{"formula": "orthorhombic GeO8SiSn2", "sg": "Cmmm", "case": "-0.5% biaxial strain parallel to (010)", "xc": "PBEsol", "energy relative to the unstrained cell [meV/atom]": 1.260, "mean in-plane stress, positive in tension [GPa]": -3.445}
{"formula": "monoclinic FeLiS2", "sg": "C2/m", "case": "ε_biax = +3% in the (001) plane, all other strains zero", "xc": "PBEsol", "net magnetic moment [μB/atom]": 0.00}
{"formula": "orthorhombic HfN2RuZr2", "sg": "Amm2", "xc": "optB88-vdW", "density of states within about 0.2 eV of the Fermi level [states/eV per atom]": 0.678}
{"formula": "cubic HfMo2", "sg": "Fd-3m", "case": "under uniaxial strain of -0.5% in the [110] direction", "xc": "revPBE", "calculated band gap [eV]": 0.00, "expt.": "unstrained HfMo2 (hP24 (Ni2Mn type), P63/mmc): band gap = 0 eV (a metal, no gap)"}
{"formula": "monoclinic CuFeO4Pt2", "sg": "C2/m", "case": "ε_biax = +3% in the (010) plane, all other strains zero", "xc": "PBE", "density of states within about 0.2 eV of the Fermi level [states/eV per atom]": 0.616, "spin polarisation near the Fermi level [%]": -17.66, "largest spin moment on one atom [μB]": 1.585, "mean in-plane stress, positive in tension [GPa]": 12.23}
{"formula": "galena (PbS)", "sg": "Fm-3m", "case": "under uniaxial strain of -1.2% in the [001] direction", "xc": "r2SCAN", "volume [Å³/atom]": 26.2, "expt.": "unstrained PbS (Fm-3m): volume = 26.15 Å³/atom (diffraction)"}
{"formula": "CdO", "sg": "Fm-3m", "xc": "SevenNet-l3i5 (machine-learned potential)", "longitudinal speed of sound in a polycrystal [km/s]": 4.844, "transverse speed of sound in a polycrystal [km/s]": 2.321, "elastic Debye temperature [K]": 324.6, "expt.": "Debye temperature = 255 K (NaCl structure, diffraction, divalent-ion scattering factors, X-ray Debye-Waller factors)"}
{"formula": "monoclinic Si4TaWZr2", "sg": "Pm", "xc": "SevenNet-0 (machine-learned potential)", "lowest optical phonon at the zone centre (negative if imaginary) [cm⁻¹]": 85.38}
{"formula": "orthorhombic CaI3Rb", "sg": "Pnma", "xc": "PBEsol", "remark": "doubtful", "hole mass (harmonic mean over directions) [m_e]": 0.728}
{"formula": "trigonal HfTe2", "sg": "P-3m1", "case": "at 2 GPa", "xc": "LDA", "volume [Å³/atom]": 26.4}
{"formula": "h-BN", "sg": "P63/mmc", "case": "P63/mmc starting geometry", "xc": "GW (G0W0@PBE)", "calculated smallest direct gap [eV]": 5.146, "expt.": "BN (hexagonal (layered), P63/mmc): smallest direct gap = 6.42 eV (film, 300 K, photocurrent excitation spectroscopy)"}
{"formula": "Ge2Y2Te5", "sg": "P-3m1", "xc": "PBE", "mean electron effective mass [m_e]": 0.19}
{"formula": "W2SiGe3", "sg": "Cm", "xc": "PBEsol", "volume [Å³/atom]": 18.1}
{"formula": "HfZrCl8", "sg": "P2", "case": "-0.75% biaxial strain in the (001) plane", "xc": "HSE06@PBE", "calculated band gap [eV]": 5.19}
{"formula": "Sr2TiSnO6", "sg": "I4/m", "case": "on the lattice of Sr2HfSnO6", "xc": "PBE", "mean electron effective mass [m_e]": 0.52}
{"formula": "cubic Ni", "sg": "Fm-3m", "xc": "LDA", "volume [Å³/atom]": 10.0, "expt.": "volume = 10.94 Å³/atom (diffraction)"}
{"formula": "rhombohedral GeI3Na", "sg": "R3m", "xc": "PET-OMat-S (machine-learned potential)", "volume [Å³/atom]": 47.6}
{"formula": "monoclinic As3Ga2In2P", "sg": "Pm", "xc": "r2SCAN", "remark": "doubtful: it includes the strain energy of another functional's geometry", "formation energy [eV/atom]": -0.41}
{"formula": "Sc2InGaO6", "sg": "R3", "xc": "PBE", "volume [Å³/atom]": 11.8}
{"formula": "trigonal Cd5HgS3Se3", "sg": "P3m1", "xc": "r2SCAN", "mean electron effective mass [m_e]": 0.09}
{"formula": "GaYN2", "sg": "P3m1", "xc": "PBEsol", "lowest optical phonon at the zone centre (negative if imaginary) [cm⁻¹]": 119.1}
{"formula": "rhombohedral AlLiS2", "sg": "R3m", "case": "lattice fixed to that of LiGaS2", "xc": "PBE", "mean distance to the nearest neighbour [Å]": 2.251, "mean distance from the Al site to its 4 nearest neighbours [Å]": 2.342}
{"formula": "orthorhombic AlGaNP", "sg": "Pmm2", "xc": "PET-OMat-S (machine-learned potential)", "remark": "without LO-TO splitting", "highest zone-center phonon frequency [cm-1]": 547}
{"formula": "rhombohedral GeSi", "sg": "R-3m", "case": "under uniaxial strain of +1% in the [11-20] direction", "xc": "GFN1-xTB (tight binding)", "volume [Å³/atom]": 23.1}